Simulation summary

According to HSE06 + spin-orbit coupling, electrons in the conduction band of monoclinic indium tantalate (InTaO4) (C2/m) has an absolute Seebeck coefficient S(T = 300 K) at doping level N = 1e+18 cm⁻³ of -446 uV/K, an absolute Seebeck coefficient S(T = 300 K) at doping level N = 1e+19 cm⁻³ of -253 uV/K, an absolute Seebeck coefficient S(T = 300 K) at doping level N = 1e+20 cm⁻³ of -93 uV/K and an absolute Seebeck coefficient S(T = 300 K) at doping level N = 1e+21 cm⁻³ of -26 uV/K.
According to HSE06 + spin-orbit coupling, holes in stannite Cu2BeSnS4 has an absolute Seebeck coefficient S(T = 600 K) at doping level N = 1e+18 cm⁻³ of 636 uV/K, an absolute Seebeck coefficient S(T = 600 K) at doping level N = 1e+19 cm⁻³ of 438 uV/K, an absolute Seebeck coefficient S(T = 600 K) at doping level N = 1e+20 cm⁻³ of 248 uV/K and an absolute Seebeck coefficient S(T = 600 K) at doping level N = 1e+21 cm⁻³ of 109 uV/K.
According to r2SCAN, Cu2ZnHfS4 (I-42m) has a strongest infrared line wavenumber of 344 1/cm, an intensity of the strongest infrared line of 767 km/mol, a sum of infrared (IR) band intensities of 1840 km/mol and an ωLO,max of 377 1/cm.
According to r2SCAN, cubic HfFeRhAl (F-43m) (T = 300 K) has a 50% quantile of the κL-weighted phonon frequency distribution for a 100 nm grain size of 90 1/cm and a 90% quantile of the κL-weighted phonon frequency distribution for a 100 nm grain size of 184 1/cm.
At the r2SCAN level, tetragonal Zr2Pt2InSb (I-42d) (T = 600 K) shows a lattice thermal conductivity along the a axis of 6.5 W/(m·K), a κL along b of 6.5 W/(m·K) and a lattice thermal conductivity κl in the c direction of 6.1 W/(m·K).
According to r2SCAN, tetragonal PZT 50/50 (Pb2ZrTiO6) (I4mm) has a peak center of the strongest Raman line of 56 1/cm, a percent area of the most intense Raman band of 19, a scattering efficiency of the most intense Raman band of 570 ×10⁻⁹ per cm per sr, a spectrally integrated Raman efficiency (all bands) of 3100 ×10⁻⁹ per cm per sr and a ⟨ε∞⟩ of 6.02. In experiments on PbZr0.5Ti0.5O3 (perovskite, P4mm), the electronic permittivity is 5.64 (film, spectroscopic ellipsometry).
According to r2SCAN+U, La2AlCrO6 (C2/m) (at 600 K) has a lattice thermal conductivity along the a axis of 2.7 W/(m·K), a κL along b of 3.2 W/(m·K) and a lattice thermal conductivity κl in the c direction of 3.3 W/(m·K).
At the HSE06 level, tetragonal NdZnSbO (P4/nmm) shows a Seebeck coefficient along a at zero doping and T = 600 K of -85 uV/K, a Seebeck coefficient along a at zero doping and T = 900 K of 8 uV/K, an intrinsic Seebeck coefficient along the c axis at 600 K of -19 uV/K and an intrinsic Seebeck coefficient along the c axis at 900 K of -54 uV/K.
According to r2SCAN, tetragonal Ir3Si (I4/mcm) has an energy below which phonons contribute half of the electrical resistivity at 77 K of 15 meV.
According to r2SCAN + spin-orbit coupling, holes in tetragonal SrAg2O2 (I41/amd) has an absolute Seebeck coefficient S(T = 600 K) at doping level N = 1e+18 cm⁻³ of 707 uV/K, an absolute Seebeck coefficient S(T = 600 K) at doping level N = 1e+19 cm⁻³ of 509 uV/K, an absolute Seebeck coefficient S(T = 600 K) at doping level N = 1e+20 cm⁻³ of 314 uV/K and an absolute Seebeck coefficient S(T = 600 K) at doping level N = 1e+21 cm⁻³ of 138 uV/K.
At the HSE06 + spin-orbit coupling level, electrons in the conduction band of tetragonal Ca4In2N (I41/amd) shows an absolute Seebeck coefficient S(T = 600 K) at doping level N = 1e+18 cm⁻³ of 14 uV/K, an absolute Seebeck coefficient S(T = 600 K) at doping level N = 1e+19 cm⁻³ of 14 uV/K, an absolute Seebeck coefficient S(T = 600 K) at doping level N = 1e+20 cm⁻³ of 14 uV/K and an absolute Seebeck coefficient S(T = 600 K) at doping level N = 1e+21 cm⁻³ of 17 uV/K.
According to r2SCAN, Ba2AgF8 (Immm) has a vibrational Helmholtz energy A_vib at 50 K of 40 meV per atom, a vibrational Helmholtz energy A_vib at 100 K of 36 meV per atom, a vibrational Helmholtz energy A_vib at 200 K of 19 meV per atom, a vibrational Helmholtz energy A_vib at 298 K of -7 meV per atom, a vibrational Helmholtz energy A_vib at 600 K of -131 meV per atom and a vibrational Helmholtz energy A_vib at 1000 K of -353 meV per atom.
According to r2SCAN, trigonal MgAl2Si2 (P-3m1) has a plasma frequency ωp of 1.9 eV, an rms electron speed at EF of 0.44 ×10⁶ m/s, a logarithmic average phonon frequency ω_log of 18 meV, an Allen–Dynes root-mean-square phonon frequency ω2 of 26 meV, an electron-phonon coupling constant λ times mean square phonon energy of 180 meV² and a phonon energy at 50% of the integrated e-ph coupling strength λ of 18 meV.
According to r2SCAN, rhombohedral Ba3CaPdO6 (R-3c) (T = 300 K) has a median heat-carrier MFP of 41 nm, a median speed of heat-carrying phonons of 2.7 km/s and a median τph (heat carriers) of 12 ps.
At the r2SCAN+U level, manganotapiolite (manganese tantalate) (T = 600 K) shows a κL along a in a single 100 nm grain of 3.0 W/(m·K), a lattice thermal conductivity along the b axis within a single 100 nm grain of 3.0 W/(m·K) and a lattice thermal conductivity along the c axis within a single 100 nm grain of 2.7 W/(m·K).
According to r2SCAN + spin-orbit coupling, holes in rhombohedral AuIrSe2 (R-3m) (remark: The undoped crystal's own electrons and holes change the coefficient by 10 μV/K or more up to 10¹⁸ per cm³ at 600 K and up to 10¹⁹ at 900 K, and the second set's often at heavier doping and lower temperature too. Those values, of which some even have their sign reversed, hang on the gap, and on giving electrons and holes the same relaxation time. r2SCAN usually makes a gap too narrow. HSE06 gives these bands a gap of 1.40 eV) has a peak τ-scaled power factor σS²/τ at 300 K of 16 ×10¹⁰ W/(m K² s), a peak τ-scaled power factor σS²/τ at 600 K of 32 ×10¹⁰ W/(m K² s) and a peak τ-scaled power factor σS²/τ at 900 K of 49 ×10¹⁰ W/(m K² s).
According to r2SCAN, Ba2YCu3O7 (Pmmm) (remark: without LO-TO splitting) has a maximum zone-center phonon frequency (no LO-TO splitting) of 576 1/cm.
At the r2SCAN level, Ba3Sc2F12 (P4/mbm) (at 300 K) shows a third-order force as a percentage of the second-order force for classical thermal displacements of 18, a 4ph percentage of the scattering rate of heat-carrying modes of 9 and a coherence contribution to lattice thermal conductivity in percent of 24.
At the r2SCAN+rVV10 and r2SCAN level, TlErP2Se6 (P21) shows an averaged LO-phonon energy ELO of 15 meV.
According to r2SCAN, MgZr4Rh (P4/mmm) has a superconducting Tc for a Coulomb pseudopotential of 0.10 of 1.0 K and a superconducting Tc for a Coulomb pseudopotential of 0.16 of 0.23 K.
According to r2SCAN, tetragonal Ba2CuO2Se (P4/mmm) (T = 600 K) has a third-order force as a percentage of the second-order force for classical thermal displacements of 26, a 4ph percentage of the scattering rate of heat-carrying modes of 14 and a coherence contribution to lattice thermal conductivity in percent of 7.
According to r2SCAN + spin-orbit coupling, monoclinic Ca2Ag3AsO6 (C2/m) has an undoped Seebeck coefficient at 900 K of -468 uV/K.
According to r2SCAN+U, LaMo3(BO3)4 (R32) (remark: without LO-TO splitting) has a maximum zone-center phonon frequency (no LO-TO splitting) of 1323 1/cm.
According to r2SCAN + spin-orbit coupling, orthorhombic Ba2Pb (Pnma) (remark: The undoped crystal's own electrons and holes change the coefficient by 10 μV/K or more up to 10¹⁸ per cm³ at 300 K, up to 10¹⁹ at 600 K and up to 10²⁰ at 900 K, and the second set's often at heavier doping and lower temperature too. Those values, of which some even have their sign reversed, hang on the gap, and on giving electrons and holes the same relaxation time. r2SCAN usually makes a gap too narrow. HSE06 gives these bands a gap of 0.28 eV) has a ratio of c-axis electrical conductivity to relaxation time at 300 K without doping of 0.018 ×10¹⁸ per Ω m s, a ratio of c-axis electrical conductivity to relaxation time at 600 K without doping of 0.29 ×10¹⁸ per Ω m s and a ratio of c-axis electrical conductivity to relaxation time at 900 K without doping of 1.1 ×10¹⁸ per Ω m s.